Crystal; Symmetry; Case; Theory; Remark; Result; observed
Zn3TeO4F4; P2/m, no. 10; -; G0W0@r2SCAN; -; calculated E_g^QP (G₀W₀) 3.98 eV; -
Li29Zn2O(CN2)15(NH2); P1, no. 1; -; r²SCAN; -; net spin moment 0.00 μB/atom; -
AgFeO3; Pnma, no. 62; -; r2SCAN+U; -; "largest site-resolved magnetic moment 3.76 μ_B; J_s 0.00 T; energy of the lowest non-ferromagnetic order relative to the ferromagnetic state -198 meV per magnetic atom"; -
(0001) Ta2C surface; P63mc, no. 186; -; r²SCAN; -; surface formation energy 2.87 J/m2; -
MgAl2Si10O24; P1, no. 1; -; r²SCAN; -; ΔH_f -2.98 eV/atom; -
NaLi4CuAs2; P63mc, no. 186; -; r²SCAN; -; ΔH_f -0.63 eV/atom; -
Bi4AuTe3; R-3m, no. 166; -; r2SCAN+D4; -; ΔH_f -0.13 eV/atom; -
Mg2Ni2Ir11Cu3Zn2; Pmm2, no. 25; -; r²SCAN; the magnetic order is undecided; "largest site-resolved magnetic moment 0.45 μ_B; J_s 0.04 T; magnitude of the spin polarisation P at the Fermi energy 12 %; energy of the lowest non-ferromagnetic order relative to the ferromagnetic state 0.0 meV per magnetic atom"; -
NbRuBe; Pmma; -; r²SCAN; -; compression modulus 232 GPa; -
In3AlO6; Pna21, no. 33; -; HSE06; -; calculated bandgap energy 3.19 eV; -
(110) Hf4Ir2Pd2Sn2SbAs surface; C2, no. 5; -; r²SCAN; -; surface formation energy 1.79 J/m2; -
Be2PoTe; Pna21, no. 33; -; r²SCAN; -; r2SCAN electronic dielectric constant 7.51; -
IrWTe4; Pmn21, no. 31; -; r2SCAN+rVV10; -; compression modulus 40 GPa; -
(11-20) Cu6Si surface; R-3m, no. 166; -; r²SCAN; -; surface formation energy 1.47 J/m2; -
CsAg2VSeS3; Ama2, no. 40; -; r2SCAN+rVV10; -; volume per atom 27.1 Å^3/atom; -
Li12Mo5O20(AsO4); P1, no. 1; -; r²SCAN; -; compression modulus 46 GPa; -
Na2ZnTiO4; Pc, no. 7; -; r²SCAN; -; ΔH_f -2.39 eV/atom; -
Sr3Y8MnF32; Pm, no. 6; -; r2SCAN0; -; volume per atom 12.9 Å^3/atom; -
Ga2Nb11O18; P-1, no. 2; -; r²SCAN; -; compression modulus 141 GPa; -
ScTi3Sn7SbO16; P21, no. 4; -; r²SCAN; -; ΔH_f -2.22 eV/atom; -
LaIr2Si2; I4/mmm; -; GGA-PBEsol; -; volume per atom 17.2 Å^3/atom; volume = 17.18 Å³/atom (diffraction)
Cs2In2As; I4/mmm, no. 139; -; r2SCAN+rVV10; -; "density ρ 4.92 g/cm3; formation energy ΔE_cp relative to the most competing phases 207 meV atom⁻¹; cohesive energy 2.28 eV/atom; DOS at the Fermi level 0.32 per eV per atom"; -
Na3SbO; P-1, no. 2; -; r2SCAN+rVV10; -; calculated minimum direct band gap 1.37 eV; -
NaY11C6; Cm, no. 8; -; r²SCAN; -; "density ρ 4.23 g/cm3; formation energy ΔE_cp relative to the most competing phases 89 meV atom⁻¹; cohesive energy 5.43 eV/atom; DOS at the Fermi level 0.39 per eV per atom"; -
Co3NiIr2; P-62m; -; r²SCAN; -; net spin moment 1.24 μB/atom; -
RbNbS2; P63/mmc; -; r²SCAN; -; ΔH_f -1.33 eV/atom; -
ZnBeS2; Pmc21, no. 26; P substitutional on S (P(S)); the study of a defect (r2SCAN, against HSE06's band edges, with one trapped carrier's self-interaction removed); -; mid-gap defect formation energy in the most favourable chemical-potential limit 0.54 eV; -
NaLiCaZrF8; I-4, no. 82; -; HSE06; -; "calculated minimum direct band gap 8.62 eV; density ρ 3.47 g/cm3; formation energy ΔE_cp relative to the most competing phases 21 meV atom⁻¹"; -
VS2; P3, no. 143; -; r2SCAN+rVV10; -; calculated bandgap energy 0.00 eV; -
Cs2Y10Ta2O21; P21/m; -; r2SCAN+rVV10; -; ΔH_f -3.56 eV/atom; -
Cd2Mn3O8; C2/m; -; r2SCAN+U; -; compression modulus 157 GPa; -
La2AlN3; C2/c, no. 15; -; r2SCANh; -; "calculated minimum direct band gap 2.67 eV; bandgap calculated with spin–orbit coupling (SOC) 2.62 eV; density ρ 6.29 g/cm3; formation energy ΔE_cp relative to the most competing phases -18 meV atom⁻¹"; -